Computed values

DFT (r2SCAN) predicts that SrCaCd4As4 (C2/m) has a heat of formation of -0.8 eV atom⁻¹.
PBE+D3(BJ) gives zinc-blende InP (F-43m) (+1% uniaxial strain parallel to [111]) a volume of 26 A^3/atom. Experimentally, unstrained InP (F-43m) has a volume of 25.27 Å³/atom (diffraction).
revPBE predicts that HgMn4O8 (C2/m) (with the lattice vectors of Mn4ZnO8) has a maximum local spin moment of 3.356 μ_B.
hybrid DFT (HSE06) gives a sheet of CdBr2 a CBM depth below vacuum of 3.4 eV.
DFT-PBEsol gives BaSi2 (P6/mmm) a volume of 24 A^3/atom. In experiments on BaSi2 (P6/mmm), the volume is 26.87 Å³/atom (diffraction).
revPBE gives CN4TaV4 (P3m1) a N(E) within ~0.2 eV of E_F of 0.426 states/eV per atom.
WC predicts that S6TiZr2 (Immm) has a net spin moment of 0.0 μ_B/atom.
revPBE predicts that B2CoFe2Ni (Fmm2) has a net spin moment of 0.9 μ_B/atom.
DFT-PBEsol predicts that orthorhombic tridymite (O2Si) (C222_1) has a volume of 15 A^3/atom. When it is measured, the volume is 15.08 Å³/atom (diffraction).
DFT-PBE predicts that wurtzite AlN (P63mc) (-1.5% biaxial strain in the (11-20) plane) has a volume of 10 A^3/atom. In the lab, unstrained AlN (P63mc) shows a volume of 10.43 Å³/atom (diffraction).
DFT-PBEsol predicts that MnFe2Ni9 (P4/mmm) has a net spin moment of 1.2 μ_B/atom.
DFT-PBEsol predicts that ZrTiGe2 (Pmma) (-2% biaxial strain in the (001) plane) has a distance from Ti to its farthest first-shell neighbor of 3.171 Å and a lattice strain perpendicular to the (001) planes of 2.273 %.
MACE-MPA-0 (machine-learned potential) predicts that HfO4Si (P2_1) has a volume of 10 A^3/atom. Experiment gives HfO4Si (I41/amd) a volume of 10.73 Å³/atom (diffraction).
DFT-PBE gives Br10K3ORe2 (I4/mmm) a net spin moment of 0.2 μ_B/atom.
DFT-PBE predicts that FeIrMn2 (Fm-3m) has a N(E) within ~0.2 eV of E_F of 0.949 states/eV per atom, a mean Fermi speed of 2.989 10⁵ m/s, a spin polarisation in the vicinity of the Fermi level of 78.72 % and a maximum local spin moment of 2.669 μ_B.
PBE+D3(BJ) gives ordered InP0.25As0.75 (Cm) a heat of formation of -0.2 eV atom⁻¹.